Computed values

rutile GeO2 in P42/mnm, Li substituting for Ge (Li_Ge), 1/8 substitution; r2SCAN meta-GGA; calculated largest Eg near the Fermi energy: 2.351 eV; calculated electronic gap between occupied and empty levels: 0.000 eV; vs observed: undoped GeO2 (rutile, P42/mnm): band gap = 4.68 eV (10 K, optical absorption)
GaAlBP3 in Cm; DFT (PBEsol); calculated largest Eg near the Fermi energy: 0.695 eV; calculated electronic gap between occupied and empty levels: 0.695 eV
barium magnesium copper antimonide Ba3Mg2Cu2Sb4 in P-3m1, Bi substituting for Sb (Bi_Sb) (4-fold site), 1/16 substitution; r2SCAN meta-GGA; calculated largest Eg near the Fermi energy: 0.408 eV; calculated electronic gap between occupied and empty levels: 0.408 eV
tungsten aluminum oxide WAlO4 in C2/m, Be substituting for Al (Be_Al), 1/6 substitution; LAK; calculated largest Eg near the Fermi energy: 0.937 eV; calculated electronic gap between occupied and empty levels: 0.000 eV